compound, space group, system, theory, remark, result, observed
As4 La1 Sr2 Ta1, C2/m, -, PET-OMat-S (machine-learned potential), -, formation energy -1.0 eV/atom, -
ordered BaSe0.25S0.75, Pm-3m, -, PET-OMat-S (machine-learned potential), -, shear modulus (Hill average) 23.28 GPa; Young's modulus (Hill average) 58.47 GPa; highest zone-centre vibration of the computed cell 160.7 cm⁻¹; energy of mixing from BaS and BaSe in the Fm-3m structure 9.454 meV/atom; Poisson's ratio (Hill average) 0.256; longitudinal speed of sound in a polycrystal 4.041 km/s, -
germanium nitride, I-43d, "C-on-N substitution (CN), dopant: C, 6.25%", vdW-DF-C09, -, calculated gap between filled and empty levels 0.664 eV, -
C2 N3 Nb5, Cm, -, r2SCAN, -, lattice constant a 7.726 Å; lattice constant b 2.992 Å; lattice constant c 10.03 Å, -
rock-salt cadmium selenide (001), -, film thickness 17.2 Å, PBE, -, mean distance to the nearest neighbour 2.815 Å; distance between the film's outermost nuclei 14.56 Å; shortest distance between two atoms 2.769 Å, -
GeSiO4, P21/c, "(001) surface, 4.7 Å film", PBEsol+D3, -, ionization energy 7.9 eV, -
Cd3 Mg2 O6 Zn1, Cm, -, LDA, -, formation energy -1.9 eV/atom, -
Ag3 Au1, -, "film, in (0001) orientation,, thickness of about 10 Å, with substitution of the outermost Ag by In", LDA, -, calculated band gap 0.0 eV, -
ordered Cs0.75Rb0.25H, Pm-3m, -, PBEsol, -, bulk modulus 11 GPa, -
WZ aluminum arsenide (10-10), -, film thickness 3.5 Å, PBE, -, electron affinity 3.2 eV, "AlAs (zincblende, F-43m): electron affinity = 3.5 eV (298 K)"
orthorhombic calcium chloride (010), Pnnm, film thickness 9.7 Å, HSE06@PBE, -, calculated smallest direct gap 6.790 eV, "bulk CaCl2 (Pnnm): band gap = 10.5 eV (single crystal, XPS and quantum yield)"
B3 N2 P1 (11-20), P3m1, film thickness 4.1 Å, PBEsol, -, surface energy 1.2 J/m2, -
ordered Sn0.2Si0.8C, R3m, "neutral Si-site vacancy (VSi) (site 4 of 4), 40-site supercell, all Δμ = 0 relative to the elemental phases", LDA, doubtful: it includes the strain energy of another functional's geometry, formation energy 7.3 eV, -
ordered Ga0.5Al0.5N (11-20), P3m1, film thickness 6.3 Å, PBEsol, -, calculated smallest direct gap 2.264 eV, -
PdTe2, P-3m1, -, r2SCAN, doubtful, mean Fermi velocity 6.185 10⁵ m/s, -
Ba3 N1, P6_3/mcm, "Sr-on-Ba substitution (SrBa), 1/18 substitution", BLYP, -, substitution energy -0.1 eV, -
Cr1 Nb1 S1 Se3, -, 2D slab, PBEsol, doubtful, work function 5.2 eV, -
C1 N1 Nb2, C2/m, -, RPBE, -, density of states within about 0.4 eV of the Fermi level 0.375 states/eV per atom, -
indium antimonide-I, -, "neutral H interstitial (H_i), Sb-rich environment, 32 atoms per supercell", PBE+D3, doubtful: it includes the strain energy of another functional's geometry, formation energy 1.0 eV, -
rock-salt InN, Fm-3m, "(001) surface, 11.8 Å film", rSCAN, doubtful, work function 4.5 eV, -
ordered Al0.25In0.75N, Pm-3m, -, PET-OMat-S (machine-learned potential), doubtful: the cell and its end members may not have kept one structure, energy of mixing from AlN and InN in the Fm-3m structure 190.6 meV/atom, -
InGa2As3, Imm2, "(100) surface, 10.2 Å film", PBE+D3(BJ), -, electron affinity 4.1 eV, -
C1 Si1 W2, P-6m2, -, r2SCAN, -, bulk modulus 298 GPa, -
boron nitride (110), F-43m, film thickness 5.1 Å, HSE03, -, calculated band gap 3.7 eV, "bulk BN (zincblende, F-43m): band gap = 6.4 eV (300 K, indirect)"
graphite (carbon), P6_3/mmc, -, non-SCC DFTB+LJ (tight binding), -, calculated band gap 0.0 eV, "band gap = 0.0 eV (graphite, 0 K)"
Mo3 N7 W4, P-6m2, "Nb-on-Mo substitution (NbMo) (site 2 of 2), dopant: Nb, 11.1%", r2SCAN, -, density of states within about 0.4 eV of the Fermi level 0.520 states/eV per atom, -
ordered Cd0.25Zn0.75O, Amm2, -, PBE0, -, calculated band gap 2.5 eV, "Cd0.25Zn0.75O (alloy, P63mc): band gap = 2.46 eV (film, near-band-edge luminescence)"
Al1 In1 N6 Sc4, Pm, -, WC, doubtful, mean electron effective mass 0.39 m_e, -
vacancy-ordered double perovskite cesium hexachlorotitanate (111), -, film thickness 5.9 Å, PBE, -, electron affinity 4.2 eV, -
ordered Ga0.25In0.75As (11-20), R3m, film thickness 8.6 Å, PBE, -, calculated band gap 0.9 eV, "bulk Ga0.25In0.75As (alloy, F-43m): band gap = 0.57 eV (13 K, photoluminescence)"
Mo3GeSi5, Cm, -, PET-OMAD-S (machine-learned potential), -, shear modulus (Hill average) 152.5 GPa; Young's modulus (Hill average) 363.4 GPa; highest zone-centre vibration of the computed cell 412.3 cm⁻¹, -
O8 Ta2 Ti1 V1, P2/m, -, PET-OMat-S (machine-learned potential), -, elastic Debye temperature 501.0 K, -